compound  space group  system  theory  remark  result  experiment
CdZn<sub>4</sub>S<sub>3</sub>Se<sub>2</sub>  R3m, no. 160  -  r2SCAN+D4  -  average volume per atom 21.7 A^3/atom  -
HfZr<sub>3</sub>O<sub>8</sub>  Pm, no. 6  -  DFT (LDA)  doubtful: it includes the strain energy of another functional's geometry  formation energy -3.86 eV atom⁻¹  -
Cr<sub>2</sub>OSI<sub>2</sub>  Pmm2, no. 25  -  DFT-r2SCAN  -  magnetization M 1.00 μB per atom  -
NbW3CN3  P3m1  -  PET-OMat-S (machine-learned potential)  -  elastic modulus C<sub>44</sub> 117.5 GPa; Poisson's ratio ν<sub>H</sub> in the Hill approximation 0.294; aggregate compressional wave velocity V<sub>P</sub> 6.433 km/s; aggregate shear-wave velocity V<sub>S</sub> 3.477 km/s; θ<sub>D</sub>^el 525.2 K  -
Hf<sub>2</sub>GeSiO<sub>8</sub>  I-4m2, no. 119  +1.5% shear strain between [110] and [001]  PET-OMAD-S (machine-learned potential)  -  strain energy 0.750 meV atom⁻¹; shear stress 1.435 GPa  -
GdAu<sub>2</sub>  P6/mmm, no. 191  at 3 GPa  rSCAN  -  magnetization M 2.48 μB per atom  -
LiHF2  R-3m  -  DFT-PBEsol  -  average volume per atom 8.4 A^3/atom  -
SiGe  P-6m2, no. 187  -0.5% biaxial strain in the (10-10) plane  DFT-PBE  -  lowest zone-center optical phonon frequency (negative if imaginary) 68.64 cm⁻¹  -
WMn<sub>3</sub>O<sub>8</sub>  C2/m, no. 12  on the lattice of CrMn3O8  DFT-PBE  -  average distance from each atom to its closest neighbor 1.883 Å; average distance from the W site to its 6 nearest neighbors 1.923 Å  -
cubic BaZrO<sub>3</sub>  Pm-3m, no. 221  started as Amm2  DFT-PBE  without LO-TO splitting  ω<sub>max</sub>(Γ) 470 cm⁻¹  highest zone-centre phonon = 520 cm⁻¹ (cubic perovskite, ceramic, IR spectroscopy)
Sn2PtS4Se2  P3m1  at 4 GPa  PET-OMAD-S+D3(BJ) (machine-learned potential)  -  average volume per atom 18.8 A^3/atom  -
WMoAgAl<sub>5</sub>  P4/mmm, no. 123  -  DFT-r2SCAN  -  average volume per atom 15.3 A^3/atom  -